First-principles data

GGA-PBEsol predicts that IrCo2Ni (space group #187) has an enthalpy of formation of 0.1 eV/atom. GGA-PBE predicts that KSrI3 (space group #127) has a compression modulus of 14 GPa. SevenNet-l3i5 (machine-learned potential) gives MnFePt6 (space group P4/mmm) a lowest ω_opt(Γ) (< 0 if imaginary) of 72.35 1/cm. optB88-vdW gives ScPb2SbO6 (space group #123) (P = 4 GPa) a calculated lowest direct band-gap energy E_dir of 2.286 eV. In experiments on Ni3Fe (Pm-3m), the saturation moment per atom is 1.183 μB (magnetic induction). r2SCAN+rVV10 gives L12 Ni3Fe (space group #221) a magnetic moment of 1.3 μ_B/atom. As measured, unstrained CsCl (Pm-3m) has a band gap of 8.3 eV. HSE06@PBE predicts that rock salt cesium chloride ((001) biaxial strain, ε = +1%) has a calculated lowest direct band-gap energy E_dir of 6.274 eV. MACE-MPA-0 (machine-learned potential) gives HfZr2SiO8 (space group #82) (remark: without LO-TO splitting) a top zone-centre optical mode of 773 1/cm. Measurements on unstrained CuAl (C2/m) find a volume of 14.03 Å³/atom (diffraction). GGA-PBE predicts that CuAl (space group #187) (uniaxial strain ε = -2.25% along [0001]) has a mean atomic volume of 14 Å3/atom. GGA-PBEsol predicts that In2YAl3N6 (space group #8) has a mh* (harmonic average over directions) of 1.354 m_e. r²SCAN gives Hf3Ti3C4 (space group #156) (P = 16 GPa) a D(E) averaged from about 0.2 eV below to about 0.2 eV above EF of 0.349 states/eV per atom. GGA-PBEsol predicts that WMo5N6 (space group #12) (uniaxial strain ε = +3% along [001]) has a mean atomic volume of 10 Å3/atom. PET-OMat-S (machine-learned potential) predicts that Pd4Au3Ag2Sn3 (space group #164) ((11-20) biaxial strain, ε = +2.4%) has a strain energy of 7.005 meV per atom and a mean in-plane stress σ∥ (positive = tensile) of 2.386 GPa. r²SCAN gives BaSrMnWO6 (space group F-43m) (at 16 GPa) a highest spin moment of any atom of 1.542 μB. r²SCAN predicts that SnSiO4 (space group #164) (with the lattice vectors of TiSiO4) has a mean distance to the closest neighbouring atom of 1.687 angstrom and a ⟨dNN⟩ (Sn site, 4-fold coordination) of 1.830 angstrom. r²SCAN predicts that GeSiO4 (space group #173) (P = 9 GPa) has a mh* (harmonic average over directions) of 1.899 m_e. Experiment gives ReO3 (Pm-3m) a formation enthalpy of -605 kJ/mol, or -1.568 eV/atom (298 K). GGA-PBEsol gives cubic rhenium trioxide (initial space group: Pm-3m) an enthalpy of formation of -1.7 eV/atom.